Calculated properties

Compound & Symmetry & Case & Functional & Result & observed \\
\hline
LiOsAs & P4/nmm & - & r²SCAN & volume 17 Å^3/atom & - \\
RbCdGeAs$_{2}$ & P-1 & - & r²SCAN & E$_{f}$ -0.4 eV per atom & - \\
La$_{3}$CoO$_{6}$ & Cmc2$_{1}$ & double counting: following, kelvin: 600 & PBEsol+DMFT at 600 K with no U on the anions & magnetic-ion share of the DMFT DOS at the gap edge where that share is smaller (0 if gapless or if a wide band sets the gap) 56 % & - \\
Re$_{2}$SiAs$_{2}$ & P-4c2 & - & r2SCAN+rVV10 & shear modulus 100 GPa; E-modulus 261 GPa & - \\
Ni4Fe4Ge3O16 & Pm & - & r²SCAN & volume 10 Å^3/atom & - \\
ordered YBr$_{0.5}$Cl$_{2.5}$ & Pm & metal: Li & r2SCAN+rVV10 & onset voltage of reduction relative to lithium 0.82 V; specific capacity for the first step of reduction by lithium 25 mAh/g & - \\
Sr$_{2}$IrH$_{5}$ & I4mm & - & PBE & volume 14 Å^3/atom & - \\
ordered MoSb$_{0.25}$As$_{0.75}$ & Pm & - & r²SCAN & bulk modulus B$_{0}$ 167 GPa & - \\
Heusler Ru$_{2}$NbAl & - & - & r²SCAN & computed bandgap 0.0 eV & - \\
Ta$_{4}$MnB$_{5}$ & Cmcm & compare: mixture & PBEsol & V$_{PBEsol}$ 10.57 Å^3/atom; energy of formation ΔE$_{f}$ (GGA-PBEsol) -0.766 eV per atom; maximum atomic moment m$_{max}$ at the PBEsol level 1.83 μ_B & - \\
HfZr$_{2}$O$_{6}$ & P4$_{2}$/nmc & - & evGW0 from PBE & lowest direct quasiparticle bandgap at the evGW₀ level 6.38 eV & - \\
NaNi$_{2}$FeO$_{6}$ & P-1 & - & r²SCAN & maximum local moment m$_{max}$ 3.82 μ_B; magnetization 0.00 T; energy gain of the FM state over the most stable alternative spin configuration -4 meV per magnetic atom & - \\
KNd$_{2}$CuS$_{4}$ & Cmcm & - & r2SCANh & E$_{f}$ -1.9 eV per atom & - \\
silver antimonate (AgSbO$_{3}$) & Im-3 & - & r²SCAN & computed bandgap 0.0 eV & AgSbO3 (phase not stated): band gap 2.3 eV \\
SrCaMn2O6 & P-6m2 & - & r2SCAN+U & E$_{f}$ -2.4 eV per atom & - \\
Li4ZrTiO6 & C2 & - & r²SCAN & E$_{f}$ -2.9 eV per atom & - \\
CsNbCl$_{3}$ & P6$_{3}$/mmc & - & r2SCAN+rVV10 & theoretical density 4.06 g/cm^3; cohesive energy (E$_{coh}$) 4.11 eV per atom & - \\
Ag$_{2}$CuNbSe$_{4}$ & I222 & - & r²SCAN & magnetization M 0.0 μB/atom & - \\
NaLuO2 & Fd-3m & - & r2SCAN+rVV10 & magnetization M 0.0 μB/atom & - \\
La2MgBe2O6 & R-3m & - & r2SCAN+rVV10 & E$_{f}$ -3.2 eV per atom & - \\
hydrogen peroxide (H$_{2}$O$_{2}$) & P4$_{1}$2$_{1}$2 & - & r2SCAN+rVV10 & E$_{f}$ -0.6 eV per atom & - \\
ordered BaMg$_{0.5}$Zn$_{1.5}$Bi$_{2}$ & C222 & - & r2SCAN+rVV10 & magnetization M 0.0 μB/atom & - \\
VMn2Co3As3 & Amm2 & - & r²SCAN & magnetization M 0.0 μB/atom & - \\
CaHg$_{2}$Tl & P4/mmm & - & r²SCAN & theoretical density 10.32 g/cm^3; energy relative to the most stable decomposition products 39 meV per atom; total DOS at the Fermi energy 0.48 per eV per atom & - \\
sodium cuprate(III) (NaCuO$_{2}$) & R-3m & - & r²SCAN & maximum local moment m$_{max}$ 1.00 μ_B; magnetization 0.00 T; energy gain of the FM state over the most stable alternative spin configuration -2 meV per magnetic atom & - \\
Zr$_{6}$Cd$_{2}$O & Fm-3m & - & r²SCAN & theoretical density 7.26 g/cm^3; cohesive energy (E$_{coh}$) 5.02 eV per atom; total DOS at the Fermi energy 0.786 per eV per atom & - \\
silicon (Si) & I-42d & - & LAK & E$_{f}$ 0.1 eV per atom & - \\
Na$_{3}$SnNb$_{2}$N$_{5}$ & R3m & - & r²SCAN & volume 13 Å^3/atom & - \\
KVCl$_{3}$ & Pnma & - & r2SCAN+U & magnetization M 0.0 μB/atom & - \\
tellurium (Te) & Pm-3m & - & PBE & volume 33 Å^3/atom & Te (P3121): volume 33.99 Å³/atom (diffraction) \\
AgPbI$_{3}$ & P2$_{1}$/m & - & r2SCAN+rVV10 & shear modulus 7.1 GPa; E-modulus 18.3 GPa & - \\
Li$_{2}$ReO$_{3}$ & R-3c & - & r2SCAN+rVV10 & E$_{f}$ -1.9 eV per atom & - \\